Computed values

HSE06 run on Cl9La2Y (P63, hexagonal) finished: volume = 32.5 Å³/atom
r2SCAN run on Be2O7RuSr2 (P-421m, tetragonal) finished: volume = 12.9 Å³/atom
r2SCAN+rVV10 run on CaTiFe4P4 (P4/mmm) finished: volume = 12.8 Å³/atom
r2SCAN+rVV10 run on CdCl4Cu2 (I-4, tetragonal) finished: volume = 22.4 Å³/atom
PBE run on H4K2Mg (I4/mmm, tetragonal) finished: volume = 15.9 Å³/atom; vs experiment: volume = 15.82 Å³/atom (diffraction)
r2SCAN+rVV10 run on AgCu2Se4V (P-42m, tetragonal) finished: volume = 23.2 Å³/atom
r2SCAN+rVV10 run on Br6LiTl2V (C2/m, monoclinic) finished: volume = 28.1 Å³/atom
r2SCAN+U+rVV10 run on Fe(OH)3 (Pc) finished: volume = 7.9 Å³/atom
r2SCAN run on F6PtSr (R-3m, rhombohedral) finished: volume = 13.3 Å³/atom
rev-vdW-DF2 run on BrMgSbSe2 (C2/m, monoclinic) finished: volume = 26.1 Å³/atom
r2SCAN+rVV10 run on BiEu3N (Pm-3m, cubic) finished: volume = 25.4 Å³/atom
r2SCAN+rVV10 run on KSb (P21/c) finished: volume = 37.5 Å³/atom; vs experiment: volume = 37.95 Å³/atom (diffraction)